First-principles data

## orthorhombic germanium monoselenide
r²SCAN+rVV10 results
calculated Kane energy E_P of the lowest direct interband transition: 0.09 eV
calculated absorption onset offset E_onset − E_g: 0.51 eV

## antimony(III) oxide (Sb₂O₃) in Pnma, #62
HSE06 results
V/N: 20 Å3/atom
experimental value: Sb2O3 (Fd-3m): volume 17.17 Å³/atom (diffraction)